Computed values

With a learned potential, quasi-harmonic to first order, on a structure that the potential relaxed and DFT didn't, we obtain for VCo17O24 [No. 164] a linear thermal expansion coefficient αc at 300 K calculated with a machine learning interatomic potential of 3.1 10⁻⁶/K.
With a learned potential, quasi-harmonic to first order, on a structure that the potential relaxed and DFT didn't, we obtain for Fe2ZnTe4O12 [No. 122] a linear thermal expansion coefficient αc at 300 K calculated with a machine learning interatomic potential of 16.7 10⁻⁶/K.
Calculations on CeLaTeF4 [No. 186] with a learned potential, quasi-harmonic to first order, on a structure that the potential relaxed and DFT didn't yield a linear thermal expansion coefficient αc at 300 K calculated with a machine learning interatomic potential of 13.6 10⁻⁶/K.
Calculations on La2SmV3O12 [I41/amd] with a learned potential, quasi-harmonic to first order, on a structure that the potential relaxed and DFT didn't yield a linear thermal expansion coefficient αc at 300 K calculated with a machine learning interatomic potential of 6.5 10⁻⁶/K.
With PET-OMat, quasi-harmonic to first order, on a structure that the potential relaxed and DFT didn't, we obtain for W2UB6 [No. 166] a linear thermal expansion coefficient αc at 300 K calculated with a machine learning interatomic potential of 5.3 10⁻⁶/K.
With a learned potential, quasi-harmonic to first order, on a structure that the potential relaxed and DFT didn't, we obtain for Pd2BiO4 [No. 88] a linear thermal expansion coefficient αc at 300 K calculated with a machine learning interatomic potential of 8.6 10⁻⁶/K.
With a learned potential, quasi-harmonic to first order, on a structure that the potential relaxed and DFT didn't, we obtain for Cu3Au-type InZr3 a linear thermal expansion coefficient αc at 300 K calculated with a machine learning interatomic potential of 8.5 10⁻⁶/K.
Calculations on TcLiO4 [No. 227] with a learned potential, quasi-harmonic to first order, on a structure that the potential relaxed and DFT didn't yield a linear thermal expansion coefficient αc at 300 K calculated with a machine learning interatomic potential of 17.3 10⁻⁶/K.
With PET-OMat, quasi-harmonic to first order, on a structure that the potential relaxed and DFT didn't, we obtain for Fe3TiO6 [P1] a linear thermal expansion coefficient αc at 300 K calculated with a machine learning interatomic potential of 15.1 10⁻⁶/K.
Experimentally, Mn0.6Zn0.4O (alloy, Fm-3m) has a linear thermal expansion coefficient of 10.5 10⁻⁶/K (298 K, synchrotron powder XRD). Calculations on Mn3Zn2O5 [No. 8] with PET-OMat, quasi-harmonic to first order, on a structure that the potential relaxed and DFT didn't yield a linear thermal expansion coefficient αc at 300 K calculated with a machine learning interatomic potential of -1.2 10⁻⁶/K.
Experimentally, VSmO4 (I41/amd) has a linear thermal expansion coefficient of 10.29 10⁻⁶/K (powder, along c, 303 to 1173 K, high-temperature X-ray diffraction). With a learned potential, quasi-harmonic to first order, on a structure that the potential relaxed and DFT didn't, we obtain for zircon-type VSmO4 a linear thermal expansion coefficient αc at 300 K calculated with a machine learning interatomic potential of 7.1 10⁻⁶/K.
Calculations on MnInO3 [P63cm] with a learned potential, quasi-harmonic to first order, on a structure that the potential relaxed and DFT didn't yield a linear thermal expansion coefficient αc at 300 K calculated with a machine learning interatomic potential of 9.1 10⁻⁶/K.